DFT results

In₄Ga₂P₃Sb₃ (space group Cm, monoclinic) / DFT (PBEsol) / mean distance from Sb to its 4 nearest neighbours 2.745 Å
titanium disilicide (space group C2/c, monoclinic), aluminum-for-silicon substitution (12-fold site), 1-in-20 replacement / DFT-LDA / density of states within about 0.4 eV of the Fermi level 0.277 states/eV per atom
M'-YTaO4 (space group P2/c) / HSE06@PBE / theoretical widest gap near the Fermi level 5.940 eV / theoretical gap between filled and empty levels 5.940 eV; vs experiment: optical gap 5.1 eV (at an unstated temperature, from absorption and luminescence, on a powder)
(10-10) Mn₃Ni₆InGa₂ surface (space group P-3m1, trigonal), d_slab = 10.8 Å / DFT (PBE) / mean distance to the nearest neighbour 2.453 Å / distance between the film's outermost nuclei 9.546 Å / shortest distance between two atoms 2.332 Å
Mg₅In (space group P-62m, hexagonal) / DFT (PBEsol) / lattice constant a 5.528 Å / lattice constant c 5.062 Å
NbWS₂Se₂ (space group P3m1, trigonal), tantalum-for-tungsten substitution, 1-in-4 replacement / GFN1-xTB (tight binding) / density of states within about 0.4 eV of the Fermi level 0.682 states/eV per atom
(110) B2 nickel monoaluminide surface (space group Pm-3m, cubic), d_slab = 16.2 Å / AM05 (remark: doubtful: it includes the strain energy of another functional's geometry) / surface energy 2.03 J/m²
AlGa2As3 (space group P3m1), (11-20) surface, 8.0 Å film / r2SCAN meta-GGA / electron affinity 3.99 eV
(100) Pb₂SSe surface (space group P4/nmm, tetragonal), d_slab = 6.4 Å / HSE06 hybrid DFT / theoretical band gap 0.95 eV; vs experiment: bulk PbS0.5Se0.5 (alloy, Fm-3m): band gap 0.33 eV (300 K)
Ga₃As₂Sb (space group P3m1, trigonal) / PBE+D3(BJ) / theoretical band gap 0.00 eV
(100) marcasite-type osmium diantimonide surface, d_slab = 8.9 Å / DFT (PBEsol) / surface energy 2.06 J/m²
GaAl₄P₅ (space group Cm, monoclinic), silicon-for-aluminum substitution (site 1 of 2), 1-in-12 replacement / r2SCAN+rVV10 (remark: doubtful: it includes the strain energy of another functional's geometry) / substitution energy 2.00 eV